{"formula": "Ge₂SbGaTe₅", "sg": "P3m1", "case": "biaxially strained by -0.8% in the (0001) plane", "xc": "rev-vdW-DF2", "strain normal to the (0001) plane [%]": 0.906}
{"formula": "ordered Sn₀.₅Ge₀.₅O₂", "sg": "Pmn2₁", "case": "biaxially strained by -2.4% in the (001) plane", "xc": "PBE", "calculated band gap [eV]": 1.05}
{"formula": "α-Sn", "case": "-0.8% [001] uniaxial strain", "xc": "PBE+D3(BJ)", "volume [Å³ per atom]": 35.9, "experimental value": "unstrained Sn (Fd-3m): volume 34.19 Å³/atom (diffraction)"}
{"formula": "4H-Si", "xc": "PBEsol", "elastic constant C33 [GPa]": 202.0, "elastic constant C44 [GPa]": 50.70, "Poisson's ratio (Hill average)": 0.233, "Vickers hardness (empirical estimate) [GPa]": 9.198, "longitudinal speed of sound in a polycrystal [km/s]": 8.676, "transverse speed of sound in a polycrystal [km/s]": 5.117, "experimental value": "Si (Fd-3m): Poisson's ratio 0.27 (single crystal, in (100) plane), longitudinal speed of sound 8.95 km/s (298 K, isotropic average from elastic moduli), transverse speed of sound 5.34 km/s; Si (cubic, Fd-3m): Knoop hardness 1150 kgf/mm², or 11.28 GPa (298 K)"}
{"formula": "hcp Fe", "xc": "LDA", "volume [Å³ per atom]": 9.5, "experimental value": "Fe (Im-3m): volume 11.64 Å³/atom (10 K, diffraction)"}
{"formula": "GeSi3C4", "sg": "P3m1", "case": "+1.5% biaxial strain in the (0001) plane, other dimensions held", "xc": "HSE06@PBE", "calculated smallest direct gap [eV]": 4.297}
{"formula": "Cd₇S₃Se₂Te₂", "sg": "Imm2", "xc": "PBE", "volume [Å³ per atom]": 29.8}
{"formula": "Na₂AgCuO₄", "sg": "Amm2", "xc": "PBE", "hole mass (harmonic mean over directions) [m_e]": 2.188}